DFT results

With r²SCAN, we obtain for SnMgPd (space group F-43m, no. 216) (remark: without LO-TO splitting) a highest-frequency Γ mode without LO–TO splitting of 226 cm^-1.

Calculations on TaYN2O (space group Ima2, no. 46) with GGA-PBEsol (remark: without LO-TO splitting) yield a highest-frequency Γ mode without LO–TO splitting of 913 cm^-1.

Calculations on SrNbNO2 (space group P4mm) (+4.5% shear strain between [100] and [001]) with r²SCAN (remark: without LO-TO splitting) yield a highest-frequency Γ mode without LO–TO splitting of 836 cm^-1.

Calculations on high-temperature tetragonal niobium oxide phosphate with GGA-PBEsol (remark: without LO-TO splitting) yield a highest-frequency Γ mode without LO–TO splitting of 1153 cm^-1.

Calculations on TeO2 (space group C2) (at 1.5 GPa) with r²SCAN (remark: doubtful: it relaxed to a cell whose proportions differ from the given one's by over 8%; without LO-TO splitting) yield a highest-frequency Γ mode without LO–TO splitting of 777 cm^-1. As measured, TeO2 (P41212) has a highest zone-centre phonon of 786 cm⁻¹ (at 85 K, by Raman scattering, on a single crystal).

Calculations on SnBa2S3 (space group P-3m1, no. 164) with GGA-PBEsol (remark: without LO-TO splitting) yield a highest-frequency Γ mode without LO–TO splitting of 236 cm^-1.

Calculations on VIr2Zn (space group P4/mmm) with GGA-PBEsol (remark: without LO-TO splitting) yield a highest-frequency Γ mode without LO–TO splitting of 293 cm^-1.

Calculations on VRb2Cl3F (space group Immm, no. 71) (uniaxial [001] strain of +1.6%) with CHGNet 0.3.0 (machine-learned potential) (remark: not the ground state; without LO-TO splitting) yield a highest-frequency Γ mode without LO–TO splitting of 322 cm^-1.

With HSE, we obtain for ZnAg2SiSSe3 (space group Cm, no. 8) (-1.6% (100) biaxial strain) (remark: without LO-TO splitting) a highest-frequency Γ mode without LO–TO splitting of 486 cm^-1.

With GGA-PBEsol, we obtain for SnCu3Sr2 (space group R-3m, no. 166) (remark: without LO-TO splitting) a highest-frequency Γ mode without LO–TO splitting of 169 cm^-1.

With DFT-LDA, we obtain for CdI2-type hafnium(IV) selenide (uniaxial [1-100] strain of +0.8%) (remark: without LO-TO splitting) a highest-frequency Γ mode without LO–TO splitting of 219 cm^-1.

With GGA-PBEsol, we obtain for TiBa3Se5 (space group I4/mcm, no. 140) (in the Ba3SiSe5 lattice) (remark: without LO-TO splitting) a highest-frequency Γ mode without LO–TO splitting of 375 cm^-1.

Calculations on Zr3S5Se (space group Cm, no. 8) with PET-MAD-S 1.6+D3(BJ) (machine-learned potential) (remark: without LO-TO splitting) yield a highest-frequency Γ mode without LO–TO splitting of 330 cm^-1.

Calculations on GaAgPd4P (space group P4/mmm, no. 123) with PET-OMat-S (machine-learned potential) (remark: without LO-TO splitting) yield a highest-frequency Γ mode without LO–TO splitting of 321 cm^-1.

With HSE, we obtain for caesium hexafluoroosmate(V) (CsOsF6) (space group R-3m, no. 166) (remark: without LO-TO splitting) a highest-frequency Γ mode without LO–TO splitting of 693 cm^-1.

Calculations on BiMg2SbO6 (space group R-3, no. 148) with GGA-PBEsol (remark: without LO-TO splitting) yield a highest-frequency Γ mode without LO–TO splitting of 637 cm^-1.